Computed values

According to r2SCAN+D3(BJ), Ti2Cu3 (P4/nmm) (+3.6% biaxial strain in the (001) plane) has a density of states within about 0.2 eV of the Fermi level of 0.349 states/eV per atom, a spin polarisation near the Fermi level of -6.84 %, a largest spin moment on one atom of 0.305 μB, an energy relative to the unstrained cell of 25.32 meV/atom and a mean in-plane stress, positive in tension of 8.283 GPa.
According to LDA, tetragonal ORbSi (I4/mmm) has a volume of 24 Å³/atom.
At the r2SCAN level, hexagonal AsC2Cr4Ge (P-6m2) shows a density of states within about 0.2 eV of the Fermi level of 0.640 states/eV per atom, a spin polarisation near the Fermi level of 25.73 % and a largest spin moment on one atom of 2.232 μB.
According to PBEsol, La2TiZnAs2O2 (P-4m2) (+1.5% uniaxial strain along [100]) has a volume of 19 Å³/atom.
At the HSEsol level, tetragonal O6Sc2SrZr (P4/mmm) shows a computed band gap of 2.5 eV.
At the LDA+U level, orthorhombic Cl2CuH4O2 (Pmna) shows a net moment of 0.1 μB/atom.
According to r2SCANh, alpha-SnSe (Pnma) has a computed band gap of 1.3 eV. As measured, it has a band gap of 0.9 eV (orthorhombic).
At the r2SCAN level, W5Al2C3 (R-3m) (-4.5% biaxial strain in the (11-20) plane) shows a volume of 12 Å³/atom.
At the BLYP level, orthorhombic HfIrMn (Imma) shows a density of states within about 0.2 eV of the Fermi level of 0.902 states/eV per atom and a largest spin moment on one atom of 2.064 μB.
According to PET-OMAD-S (machine-learned potential), rock-salt indium nitride (Fm-3m) has an energy of formation of 0.1 eV/atom. When InN (P63mc) is measured, the formation enthalpy is -4.8 kcal/mol, or -0.104 eV/atom (298 K).
At the PBEsol level, cubic NV4 (Pm-3m) ((110) in-plane biaxial strain of +1%, no out-of-plane cell relaxation) shows a density of states within about 0.2 eV of the Fermi level of 1.262 states/eV per atom, an energy relative to the unstrained cell of 3.419 meV/atom and a mean in-plane stress, positive in tension of 4.631 GPa.
According to HSE06+D3, orthorhombic C6H2Br2N2O (P2_12_12_1) (under an applied pressure of 4 GPa) has a lattice constant a of 3.744 Å, a lattice constant b of 6.311 Å, a lattice constant c of 26.29 Å, a density of 2.972 g/cm³, a mean distance to the nearest neighbour of 1.332 Å and a shortest distance from C to its first shell of neighbours of 1.077 Å. Experimentally, C6H2Br2N2O (P212121) has a = 4.098, b = 6.553, c = 26.857 Å (200 K, diffraction, on the paper's own axes).